Cu3Sn (space group P63/mmc), (10-10) surface, 14.3 Å film
functional: HSE06
calculated Eg: 0.0 eV
observed: bulk Cu3Sn (Cmcm): band gap = 0 eV (metallic, no gap)

tetragonal Rh2WO6 (space group P4_2/mnm)
functional: BLYP
calculated Eg: 0.0 eV

orthorhombic Sr2ZnPAs (space group Cmc2_1), (1 1 0) surface, 8.2 Å thin film
functional: r²SCAN
calculated Eg: 1.4 eV

NaNiO2 (space group Pmmn), (100) surface, 8.4 Å film
functional: r²SCAN
calculated Eg: 0.0 eV

Sc3Ru2Co (space group Cmmm), (010) surface, 6.6 Å film
functional: HSE06
calculated Eg: 0.0 eV

trigonal V2W (space group P-3m1)
functional: HSEsol
calculated Eg: 0.0 eV

tetragonal BaIrRhB2 (space group I-4m2), (1 0 0) surface, 5.8 Å thin film
functional: HSE12s
calculated Eg: 0.0 eV

orthorhombic Y2InN (space group Cmcm), (0 0 1) surface, 12.0 Å thin film
functional: HSE06
calculated Eg: 0.0 eV

Cs3H2F (space group I4/mmm), (100) surface, 4.3 Å film
functional: HSEsol
calculated Eg: 3.1 eV

Ta3Ir2PdGaAl2 (space group Amm2)
functional: LDA
calculated Eg: 0.0 eV

K2NiF4-type distrontium ruthenate, (1 0 0) surface, 7.7 Å thin film
functional: HISS+SOC
remark: doubtful
calculated Eg: 1.0 eV

tetragonal CoNiCuAl3 (space group P4mm), (1 1 0) surface, 4.1 Å thin film
functional: HSE06
calculated Eg: 0.0 eV